DFT results

CNTaZr (P3m1), +2.4% uniaxial strain along [1-100] by DFT-PBEsol -> volume 11.9 Å3/atom
CuO2 (Cmcm), at 5 GPa by DFT (LDA) -> volume 8.5 Å3/atom; vs measured: CuO2 (Fmmm) at ambient pressure: volume = 18.93 Å³/atom (diffraction)
Ge2NiPtZr2 (P-4m2) by SevenNet-l3i5+D3(BJ) (machine-learned potential) -> volume 18.1 Å3/atom
HfMoN4W2 (P-3m1), -1.5% biaxial strain in the (10-10) plane by DFT-r2SCAN -> volume 10.3 Å3/atom